Calculated properties

Calculations on AgSbSn [I4mm, No. 107] with BEEF-vdW yield an average volume per atom of 25.2 Å³/atom.
Calculations on Al4As3In2N3 [P3m1, No. 156] with HSE yield an average volume per atom of 17.8 Å³/atom.
Experiment gives Bi2O3 (P-421c) a volume of 16.88 Å³/atom (diffraction). With PET-OMat-S+D3(BJ) (machine-learned potential), we obtain for HP-Bi2O3 [P31c] an average volume per atom of 15.6 Å³/atom.
Calculations on WPtCu [P4/nmm] (+2% biaxial strain in the (110) plane) with WC yield an average volume per atom of 14.3 Å³/atom.